DFT results

1. NbTaAs<sub>2</sub>P<sub>2</sub> (space group No. 2): PET-MAD-S 1.6 (machine-learned potential) K<sub>0</sub> 128 GPa
2. CuSiAsS (space group R3m): r²SCAN K<sub>0</sub> 85 GPa
3. Hf<sub>3</sub>SnO<sub>8</sub> (hafnium tin oxide) (space group No. 215): PET-OMAD-S (machine-learned potential) K<sub>0</sub> 221 GPa
4. ZnPbPAs (space group R3m): PET-OMAD-S (machine-learned potential) K<sub>0</sub> 53 GPa
5. Hf-Pd-Au compound HfPd<sub>4</sub>Au (space group No. 216): GGA-PBEsol K<sub>0</sub> 195 GPa
6. thortveitite (scandium pyrosilicate) (space group No. 12): GGA-PBEsol K<sub>0</sub> 167 GPa
7. B<sub>2</sub>NP (space group No. 156): HSEsol K<sub>0</sub> 240 GPa
8. InAlHf<sub>2</sub>Sc<sub>4</sub>C<sub>2</sub> (space group No. 139): PET-OMat-S (machine-learned potential) K<sub>0</sub> 113 GPa
9. V-Ir-Mg compound V<sub>2</sub>Ir<sub>3</sub>Mg (space group No. 123): SevenNet-l3i5 (machine-learned potential) K<sub>0</sub> 206 GPa
10. In<sub>2</sub>Ga<sub>3</sub>As<sub>4</sub>Sb (space group No. 160): PET-OMat-S+D3(BJ) (machine-learned potential) K<sub>0</sub> 54 GPa
11. Hf<sub>3</sub>ZrC (hafnium zirconium carbide) (space group No. 221): GGA-PBEsol K<sub>0</sub> 147 GPa
12. Ir-Pd-Zn compound Ir<sub>2</sub>PdZn<sub>3</sub> (space group No. 65): PET-OMAD-S (machine-learned potential) K<sub>0</sub> 199 GPa
13. Be<sub>2</sub>Si<sub>2</sub>Bi<sub>3</sub>Sb (space group No. 5): PET-OMAD-S (machine-learned potential) K<sub>0</sub> 51 GPa
14. CsCl-type iron monosilicide, at 3 GPa: r²SCAN K<sub>0</sub> 284 GPa [expt.: FeSi (Pm-3m): bulk modulus 225 GPa (powder, experimental equation of state to 67 GPa)]
15. Cd<sub>2</sub>Hg<sub>3</sub>Te<sub>5</sub> (cadmium mercury telluride) (space group No. 160): PET-MAD-S 1.6+D3(BJ) (machine-learned potential) K<sub>0</sub> 41 GPa
16. Be<sub>4</sub>CdS<sub>2</sub>Se<sub>3</sub> (space group No. 44): PET-MAD-S 1.6 (machine-learned potential) K<sub>0</sub> 76 GPa